{"compound": "MgSi2", "space_group": "P4332", "method": "r²SCAN", "V/N [Å³/atom]": 19.3}
{"compound": "Ba3Cu4As4 (30-1)", "space_group": "C2/m", "method": "r²SCAN", "electron work function [eV]": 1.65}
{"compound": "MgAlCrO4 spinel", "space_group": "Imma", "system": "temperature: 300, mass of: Cr, mass: 27.0", "method": "Boltzmann equation in r2SCAN, with Cr's mass set to 27", "mean relative phonon linewidth at 300 K (BTE, r2SCAN, one element's mass changed) [%]": 0.54, "share of κ_lat due to interband phonon tunnelling at 300 K (r2SCAN, Boltzmann equation, mass substitution on one element) [%]": 1.25, "four-phonon contribution to the total scattering rate of heat-carrying phonons at 300 K with one element's mass modified (BTE, r2SCAN) [%]": 2.5, "mean free path Λ50 at which the normalized cumulative κ_lat reaches 0.5 (r²SCAN BTE, one element's mass modified, T = 300 K) [nm]": 111.7}
{"compound": "potassium metaantimonate", "space_group": "R-3", "method": "r²SCAN", "formation enthalpy [eV/atom]": -1.78}
{"compound": "PbSc3N2", "space_group": "P63/mmc", "method": "r²SCAN", "V/N [Å³/atom]": 15.3}
{"compound": "CuPt-ordered In0.5Ga0.5P", "method": "HSE06", "net spin moment [μ_B/atom]": 0.00}
{"compound": "Fe3Co7", "space_group": "P4/mmm", "method": "Meep, on r2SCAN", "wire-grid polarisation extinction ratio for 365 nm light [dB]": 36.2, "WGP transmission T (λ = 365 nm) [%]": 67}
{"compound": "CaY2Te4", "space_group": "P2/m", "method": "HSE06", "calculated minimum vertical gap between the valence and conduction bands [eV]": 1.29, "calculated Eg^SOC [eV]": 0.98}
{"compound": "Sc3SnN", "space_group": "Pm-3m", "method": "the bands' velocities (r2SCAN, with PBEsol's spin-orbit correction)", "plasma frequency (r2SCAN, with any SOC correction) [eV]": 3.74}
{"compound": "dibismuth tritelluride", "space_group": "R-3m", "method": "HSE06+D3", "calculated minimum vertical gap between the valence and conduction bands [eV]": 0.63, "calculated Eg^SOC [eV]": 0.17, "density ρ [g cm⁻³]": 8.21, "E_hull (compound itself excluded from the hull) [meV/atom]": -59, "measured": "smallest direct gap 0.18 eV, band gap 0.15 eV (rhombohedral tetradymite, spectroscopy), density 7.862 g/cm³ (tellurobismuthite, Bi2Te2S type, 298 K, X-ray diffraction)"}
{"compound": "ordered MgGeAs0.5P1.5", "space_group": "C2", "method": "r²SCAN", "density ρ [g cm⁻³]": 3.31, "E_hull (compound itself excluded from the hull) [meV/atom]": 9, "E_coh per atom [eV/atom]": 3.41}
{"compound": "tetragonal Zr2Cu (100)", "method": "r²SCAN", "electron work function [eV]": 3.44}
{"compound": "half-Heusler MgAuSn", "space_group": "F-43m", "method": "r²SCAN", "density ρ [g cm⁻³]": 8.46, "E_hull (compound itself excluded from the hull) [meV/atom]": -66, "E_coh per atom [eV/atom]": 3.27, "DOS at the Fermi level [per eV per atom]": 0.33}
{"compound": "Au4SiO4", "space_group": "P42/n", "method": "phonons at Γ and the response to a field (r2SCAN)", "static dielectric constant εs (AMSET input)": 8.4, "effective polar phonon energy [meV]": 55}
{"compound": "Sr5Ta4O15", "space_group": "P-3m1", "method": "r²SCAN", "density ρ [g cm⁻³]": 7.27, "E_hull (compound itself excluded from the hull) [meV/atom]": 14, "E_coh per atom [eV/atom]": 6.79}
{"compound": "ordered Mg0.8Zn0.2Te", "space_group": "R3m", "system": "temperature: 300, grain: 1", "method": "r2SCAN+rVV10", "lattice thermal conductivity along [001] at 300 K obtained by solving the BTE with r2SCAN force constants [W m⁻¹ K⁻¹]": 7.61}
{"compound": "CrSbO4", "space_group": "I41md", "method": "r²SCAN", "remark": "without scattering by spins", "r2SCAN-BTE κl ∥ a at 300 K [W m⁻¹ K⁻¹]": 35.36, "b-axis lattice thermal conductivity at 300 K from the Boltzmann transport equation with r2SCAN [W m⁻¹ K⁻¹]": 35.36, "lattice thermal conductivity along [001] at 300 K obtained by solving the BTE with r2SCAN force constants [W m⁻¹ K⁻¹]": 45.01, "r2SCAN-BTE orientationally averaged lattice thermal conductivity at 300 K in the isotopically pure limit [W m⁻¹ K⁻¹]": 39.01, "lattice thermal conductivity along the most conductive direction at 300 K (BTE, r2SCAN) [W m⁻¹ K⁻¹]": 45.01}
{"compound": "MgAuInSe3", "space_group": "Cm", "method": "G0W0 with spin-orbit coupling", "calculated band-gap energy [eV]": 0.55}
{"compound": "Ca2Ga3Ge", "space_group": "P3m1", "method": "r²SCAN", "formation enthalpy [eV/atom]": -0.60}
{"compound": "Hf2NbSi2 (210)", "space_group": "P4/mbm", "method": "r²SCAN", "electron work function [eV]": 4.11}
{"compound": "LiAg6F12", "space_group": "P-1", "method": "r²SCAN", "net spin moment [μ_B/atom]": 0.16}
{"compound": "Ti4BeN2", "space_group": "Cmcm", "method": "r²SCAN", "shear modulus [GPa]": 142, "Young modulus [GPa]": 343}
{"compound": "Pd6AlSe2", "space_group": "I-4m2", "method": "r²SCAN", "formation enthalpy [eV/atom]": -0.43}
{"compound": "Sr3Al8", "space_group": "Immm", "method": "r²SCAN", "compression modulus [GPa]": 47}
{"compound": "K3Tl4Te4", "space_group": "Immm", "method": "r²SCAN", "energy width ΔE of the transparent range above the lowest plasmon resonance [eV]": 0.07, "width of the photon-energy range with indefinite permittivity [eV]": 0.17, "chroma": 7, "CIELAB L*": 60.4, "CIELAB a*": -1, "b*": -7}
{"compound": "Bi2Te2S", "space_group": "R-3m", "method": "r2SCAN+rVV10", "r2SCAN-BTE κl ∥ a at 300 K [W m⁻¹ K⁻¹]": 2.88, "b-axis lattice thermal conductivity at 300 K from the Boltzmann transport equation with r2SCAN [W m⁻¹ K⁻¹]": 2.88, "lattice thermal conductivity along [001] at 300 K obtained by solving the BTE with r2SCAN force constants [W m⁻¹ K⁻¹]": 0.73, "phonon mean free path at 50% cumulative lattice thermal conductivity at 300 K (BTE, r2SCAN) [nm]": 37.4, "r2SCAN-BTE orientationally averaged lattice thermal conductivity at 300 K in the isotopically pure limit [W m⁻¹ K⁻¹]": 2.17, "four-phonon contribution to the total scattering rate of heat-carrying phonons at 300 K (BTE, r2SCAN) [%]": 11.0}
{"compound": "Y2SnTe4", "space_group": "C2/m", "method": "Boltzmann equation in r2SCAN+rVV10", "coherence fraction κC/(κP + κC) at 300 K from r2SCAN BTE calculations [%]": 10.21, "κL,max/κL,min (r2SCAN+vdW, 300 K)": 1.57, "lowest directional κL at 300 K (r2SCAN+vdW) [W m⁻¹ K⁻¹]": 0.93, "mean relative phonon linewidth at 300 K (dispersion-corrected r2SCAN) [%]": 3.1, "Tr(κL)/3 at 300 K from DFT (r2SCAN) and the Boltzmann transport equation [W m⁻¹ K⁻¹]": 1.15}
{"compound": "langasite-type lanthanum gallium germanate", "method": "r²SCAN", "density ρ [g cm⁻³]": 5.93, "E_hull (compound itself excluded from the hull) [meV/atom]": 0, "E_coh per atom [eV/atom]": 5.67}
{"compound": "Bi2Si3O9", "space_group": "P63/m", "method": "r2SCANh", "calculated band-gap energy [eV]": 5.15}
{"compound": "Ta2Cr2C3", "space_group": "C2/m", "method": "r²SCAN", "density ρ [g cm⁻³]": 10.76, "E_hull (compound itself excluded from the hull) [meV/atom]": -1, "E_coh per atom [eV/atom]": 6.93, "DOS at the Fermi level [per eV per atom]": 0.35}
{"compound": "Mn3Nb6O11", "space_group": "P-3m1", "system": "gap: HSE06, wavelength: 589, thickness: 500", "method": "an independent-particle absorption spectrum (r2SCAN+U, shifted to HSE06's gap)", "calculated absorption onset relative to the band gap [eV]": 0.39, "real refractive index (589 nm)": 3.11, "Δn at 589 nm": 0.167}
{"compound": "Ag2O3", "space_group": "Fdd2", "method": "r²SCAN", "density ρ [g cm⁻³]": 7.00, "E_hull (compound itself excluded from the hull) [meV/atom]": 82, "E_coh per atom [eV/atom]": 2.88, "measured": "density 7.084 g/cm³"}